Y2Pt2Co (space group Immm), at 15 GPa
functional: DFT (PBEsol)
cell parameter a: 4.146 Å
lattice parameter b: 5.259 Å
lattice constant c: 8.020 Å
ρ: 11.90 g/cm³
mean nearest-neighbour distance: 2.587 Å
average distance from the Pt site to its 10 nearest neighbors: 2.738 Å

Ni1 Sc1 Ti1 (space group Pnma)
functional: DFT (r2SCAN)
cell parameter a: 6.275 Å
lattice parameter b: 4.335 Å
lattice constant c: 7.380 Å
ρ: 5.014 g/cm³
mean nearest-neighbour distance: 2.409 Å

C10H12O8 (space group P-1), at 3 GPa
functional: r²SCAN+D3(BJ)
cell parameter a: 4.641 Å
lattice parameter b: 6.785 Å
lattice constant c: 8.292 Å
ρ: 1.761 g/cm³
mean nearest-neighbour distance: 1.165 Å
smallest first-neighbour distance of carbon: 1.080 Å

Al3 Pd7 (space group C2/m), under biaxial strain of -0.8% in the (010) plane
functional: DFT (r2SCAN)
cell parameter a: 13.49 Å
lattice parameter b: 4.092 Å
lattice constant c: 5.371 Å
ρ: 9.571 g/cm³
mean nearest-neighbour distance: 2.533 Å
smallest first-neighbour distance of aluminum: 2.518 Å

Cd2 P1 Sb3 Sn2 (space group C2), under biaxial strain of -2.4% in the (001) plane
functional: DFT (r2SCAN)
cell parameter a: 13.71 Å
lattice parameter b: 6.281 Å
lattice constant c: 6.502 Å
ρ: 5.655 g/cm³
mean nearest-neighbour distance: 2.640 Å
smallest first-neighbour distance of tin: 2.539 Å

Cu4 In2 Sc1 Ti1 (space group P4/mmm), P4/mmm ordering, 67% unlike pairs
functional: DFT (r2SCAN)
cell parameter a: 4.274 Å
lattice constant c: 7.040 Å
ρ: 7.448 g/cm³
mean nearest-neighbour distance: 2.742 Å

Al5 In1 Sb6 (space group Pm), under biaxial strain of -0.5% in the (001) plane
functional: DFT (PBEsol)
cell parameter a: 7.583 Å
lattice parameter b: 4.384 Å
lattice constant c: 10.80 Å
ρ: 4.532 g/cm³
mean nearest-neighbour distance: 2.672 Å
smallest first-neighbour distance of antimony: 2.640 Å

SnGeSSe (space group Pm)
functional: r²SCAN+rVV10
cell parameter a: 4.535 Å
lattice parameter b: 3.877 Å
lattice constant c: 22.00 Å
ρ: 5.191 g/cm³
mean nearest-neighbour distance: 2.565 Å
β angle of the conventional unit cell: 90.03 deg

C6H16O14 (space group P-1), at 4 GPa
functional: HSE06+D3
cell parameter a: 5.945 Å
lattice parameter b: 6.565 Å
lattice constant c: 7.009 Å
ρ: 2.200 g/cm³
mean nearest-neighbour distance: 1.051 Å
smallest first-neighbour distance of hydrogen: 0.972 Å

C6H4ClN3 (space group Fdd2)
functional: rVV10
cell parameter a: 14.24 Å
lattice parameter b: 22.22 Å
lattice constant c: 7.929 Å
ρ: 1.627 g/cm³
mean nearest-neighbour distance: 1.228 Å
experiment: a = 14.264, b = 22.802, c = 8.226 Å (293 K, diffraction, on the paper's own axes)

As7 B3 Ga4 (space group R3m), under biaxial strain of +2% in the (0001) plane
functional: hybrid DFT (HSE06)
cell parameter a: 3.812 Å
lattice constant c: 64.64 Å
ρ: 5.117 g/cm³
mean nearest-neighbour distance: 2.228 Å
smallest first-neighbour distance of arsenic: 2.066 Å
longest As–neighbour distance in the first coordination sphere: 2.450 Å

Ga7P2Bi2Sb3 (space group R3m), at 6 GPa
functional: DFT (r2SCAN)
cell parameter a: 4.119 Å
lattice constant c: 70.99 Å
ρ: 6.366 g/cm³
mean nearest-neighbour distance: 2.475 Å
smallest first-neighbour distance of antimony: 2.546 Å
longest Sb–neighbour distance in the first coordination sphere: 2.594 Å